Calculated properties

| compound | symmetry | case | method | result | experiment |
|---|---|---|---|---|---|
| Na2In2SeS3 | Cm | - | PBEsol | density 4.356 g/cm³; mean distance to the nearest neighbour 2.703 Å; lattice constant a 13.61 Å; lattice constant b 3.845 Å; lattice constant c 6.657 Å; β of the conventional cell 99.38 ° | - |
| cubic Li2Se | Fm-3m | on the lattice of Li2S | r2SCAN | hole mass (harmonic mean over directions) 0.560 m_e | - |
| zinc-blende CdTe | F-43m | +1% biaxial strain in the (001) plane | PBEsol on HSE06 bands + spin-orbit coupling | electron mobility at 300 K (mean over directions) 1289 cm²/(V s); electron mobility at 300 K (in the strained plane, on average) 1284 cm²/(V s); electron mobility at 300 K (normal to the strained plane) 1300 cm²/(V s); hole mobility at 300 K (mean over directions) 112.0 cm²/(V s); hole mobility at 300 K (in the strained plane, on average) 101.3 cm²/(V s); hole mobility at 300 K (normal to the strained plane) 133.5 cm²/(V s) | unstrained CdTe (F-43m): electron mobility 1000 cm²/(V s) (298 K), hole mobility 100 cm²/(V s) (295 K) |
| hexagonal LaBr3 | - | - | PBEsol | shear modulus (Hill average) 16.40 GPa; Young's modulus (Hill average) 41.94 GPa; elastic constant C11 44.38 GPa; elastic constant C12 16.43 GPa; elastic constant C13 28.79 GPa | - |
| zinc-blende InP | - | - | PBEsol | calculated smallest direct gap 0.557 eV | band gap 1.35 eV (cubic (-43m)) |
| O3-NaScO2 | R-3m | - | vdW-DF-C09 | volume 11.6 Å³ per atom | volume 11.77 Å³/atom (diffraction) |
| body-centered cubic Nb | - | at 15 GPa | PET-OMat-S (machine-learned potential) | volume 17.0 Å³ per atom | Nb (Im-3m) at ambient pressure: volume 18.56 Å³/atom (diffraction) |
| tetragonal W2Al3 | I4/mmm | - | LDA (VWN) | density of states within about 0.2 eV of the Fermi level 0.499 states/eV per atom | - |
| KSnAs | P63mc | - | PBEsol | lowest optical phonon at the zone centre (negative if imaginary) 33.81 cm⁻¹; mean lattice thermal conductivity at 300 K 2.664 W/(m K); lattice thermal conductivity across the c axis at 300 K 3.176 W/(m K); lattice thermal conductivity along the c axis at 300 K 1.640 W/(m K); mean lattice thermal conductivity at 300 K with a single isotope of each element 2.699 W/(m K) | - |
| defect chalcopyrite HgIn2Te4 | I-4 | - | PBEsol | bulk modulus 26 GPa | HgIn2Te4 (defect stannite, I-42m): bulk modulus 29.9 GPa (single crystal, 77 K or room temperature, ultrasonic pulse superposition) |
| B1 CsCl | - | - | HSE06@PBE | calculated band gap 6.27 eV | CsCl (Pm-3m): band gap 8.3 eV |
| cubic V | Im-3m | - | r2SCAN | density of states within about 0.2 eV of the Fermi level 1.657 states/eV per atom; mean Fermi velocity 4.142 10⁵ m/s; Drude plasma energy (mean over directions) 8.216 eV; resistivity times mean free path, ρλ (mean over directions) 3.531 10⁻¹⁶ Ω m² | plasma energy 4.92 eV (from infrared Drude fit, optical) |